Computed values

ZnWO3(TeO3) [P3] was studied in r2SCAN, where its magnetic moment equals 0.00 μB per atom.
MnReI6 [No. 162] was studied in r2SCAN+U+rVV10, where its largest atomic moment equals 4.53 μB and its magnetisation equals 0.00 T.
MnOF [No. 12] was studied in r2SCAN+U, where its spin polarisation of a current along its best direction equals 0.0 %, its largest altermagnetic splitting equals 0.00 eV and its mean altermagnetic splitting equals 0.000 eV.
Within r2SCAN, HfFe4Si2 [Pnnm] is found to have a density of 8.37 g/cm³, a cohesive energy of 5.28 eV/atom and a states at Fermi level of 0.42 per eV per atom.
Within r2SCAN+rVV10, U2NSe2 [No. 62] is found to have a density of 9.43 g/cm³, an energy above competing phases of 31 meV/atom, a cohesive energy of 6.14 eV/atom and a states at Fermi level of 0.21 per eV per atom.
Within r2SCAN+rVV10, KBiTi2O6 [No. 38] is found to have a density of 6.01 g/cm³, an energy above competing phases of -14 meV/atom and a cohesive energy of 5.77 eV/atom. As measured, K0.5Bi0.5TiO3 (alloy, tetragonal, P4mm) has a density of 5.77 g/cm³ (ceramic, 298 K, X-ray density, powder XRD Rietveld).
phosphorus oxynitride [No. 119] was studied in r2SCAN, where its magnetic moment equals 0.00 μB per atom.
perovskite sodium magnesium hydride was studied in r2SCAN, where its volume equals 11.0 Å³ per atom. In experiments on it, the volume is 11.39 Å³/atom (diffraction).
Within phonons alone in PBEsol, with the spins held in order, at 300 K, α′-FeCo is found to have a phonon-limited resistivity at 300 K of 2.45 μΩ cm and a phonon-limited mean free path of electrons at 300 K of 59.9 nm. When FeCo (phase not stated) is measured, the resistivity is 7 μΩ cm (298 K).
KNa2Zn3Sb3 [No. 187] was studied in r2SCAN, where its magnetic moment equals 0.00 μB per atom.
CeMgGa [No. 189] was studied in the Hubbard-I limit (on PBEsol, with multiplets scaled to measurement), where its f ion's valence in the Hubbard-I limit equals 3 and its energy to bring an electron from the filled bands into the f shell, in the Hubbard-I limit equals 3.7 eV.
Within r2SCAN+rVV10, Tl2CdO2 [No. 166] is found to have a formation energy of -0.93 eV per atom.
Al(OH)F2 [No. 141] was studied in HSE06, where its theoretical least direct gap equals 7.63 eV.
RbNiF4 [No. 123] was studied in r2SCAN+U, where its density equals 4.17 g/cm³.
Within r2SCAN, double perovskite NaPr2IrO6 is found to have a spin polarisation of a current along its best direction of 0.0 %, a largest altermagnetic splitting of 0.00 eV, a mean altermagnetic splitting of 0.000 eV and a lead of the best altermagnetic order over the best other of -11.5 meV per magnetic atom.
LiScS2 [P4/mmm] was studied in HSE06, where its theoretical band gap equals 0.93 eV.